{"compound": "BaMn2Bi2", "space_group": "I4/mmm", "system": "at 2 GPa", "method": "optB88-vdW", "cell volume per atom [Å^3/atom]": 27.3}
{"compound": "IrCuGa4", "space_group": "I422", "method": "MS-PBEl", "cell volume per atom [Å^3/atom]": 15.3}
{"compound": "MgLaCu2", "space_group": "Fm-3m", "system": "+3.6% equibiaxial strain in (111)", "method": "optB88-vdW", "cell volume per atom [Å^3/atom]": 20.5}
{"compound": "GeTe", "space_group": "Cmc2_1", "experiment": "GeTe (Fm-3m): volume = 27.27 Å³/atom (diffraction)", "method": "SCAN+rVV10", "cell volume per atom [Å^3/atom]": 30.4}
{"compound": "RuCoGaGe", "space_group": "F-43m", "method": "MACE-MPA-0 (machine-learned potential)", "cell volume per atom [Å^3/atom]": 13.0}
{"compound": "Rb2TeCl4I2", "space_group": "I4/m", "method": "r2SCAN meta-GGA", "cell volume per atom [Å^3/atom]": 36.5}
{"compound": "ZrTiZn4", "space_group": "Pmmm", "method": "HSE03", "cell volume per atom [Å^3/atom]": 16.3}
{"compound": "ordered Hg0.5Zn0.5Se0.5S0.5", "space_group": "Cc", "method": "r2SCAN meta-GGA", "cell volume per atom [Å^3/atom]": 24.1}
{"compound": "wurtzite GaN", "space_group": "P63mc", "experiment": "volume = 11.52 Å³/atom (diffraction)", "method": "Tersoff (force field)", "cell volume per atom [Å^3/atom]": 11.4}
{"compound": "MgHgTe2", "space_group": "Pmn21", "system": "at 3 GPa", "method": "PET-MAD-S 1.6 (machine-learned potential)", "cell volume per atom [Å^3/atom]": 32.3}
{"compound": "Na2CaHfTe4", "space_group": "P2/m", "system": "-1.6% equibiaxial strain in (001)", "method": "DFT (PBEsol)", "cell volume per atom [Å^3/atom]": 29.1}
{"compound": "TiTaAgC", "space_group": "R3m", "method": "r2SCAN+rVV10", "cell volume per atom [Å^3/atom]": 14.4}
{"compound": "Ge3Si6C", "space_group": "Cm", "system": "-3% uniaxial strain along [001]", "method": "DFT (PBEsol)", "cell volume per atom [Å^3/atom]": 18.3}
{"compound": "ordered Mg0.4Cd0.6S0.6Se0.4", "space_group": "R3m", "system": "-3% equibiaxial strain in (0001)", "method": "DFT (PBEsol)", "cell volume per atom [Å^3/atom]": 24.3}
{"compound": "MgZrN2", "space_group": "R-3m", "method": "TM", "cell volume per atom [Å^3/atom]": 11.4}
{"compound": "Rh4Co", "space_group": "C2/m", "method": "DFT (PBEsol)", "cell volume per atom [Å^3/atom]": 13.0}
{"compound": "NbMoSSe3", "space_group": "P3m1", "method": "HSE06+D3(BJ)", "cell volume per atom [Å^3/atom]": 19.0}
{"compound": "KSeO2F", "space_group": "P2_1/m", "method": "OFR2", "cell volume per atom [Å^3/atom]": 17.7}
{"compound": "ordered Mg0.5Hg0.5SnTe2", "space_group": "P2/m", "method": "r2SCAN meta-GGA", "cell volume per atom [Å^3/atom]": 29.9}
{"compound": "RbK3S2", "space_group": "P-4m2", "method": "DFT (PBEsol)", "cell volume per atom [Å^3/atom]": 34.2}
{"compound": "beta-cristobalite SiO2", "space_group": "I-42d", "system": "+1.5% biaxial strain in the (110) plane", "experiment": "unstrained SiO2 (P3221): volume = 12.54 Å³/atom (diffraction)", "method": "non-SCC DFTB (tight binding)", "cell volume per atom [Å^3/atom]": 14.4}
{"compound": "Cs2Na2TiTe4", "space_group": "C222", "method": "DFT (PBEsol)", "cell volume per atom [Å^3/atom]": 41.1}
{"compound": "AlNbO4", "space_group": "F-43m", "method": "DFT (PBEsol)", "cell volume per atom [Å^3/atom]": 23.7}
{"compound": "MgAcGeBr", "space_group": "R-3m", "system": "at 1 GPa", "method": "MACE-MPA-0+D3(BJ) (machine-learned potential)", "cell volume per atom [Å^3/atom]": 28.6}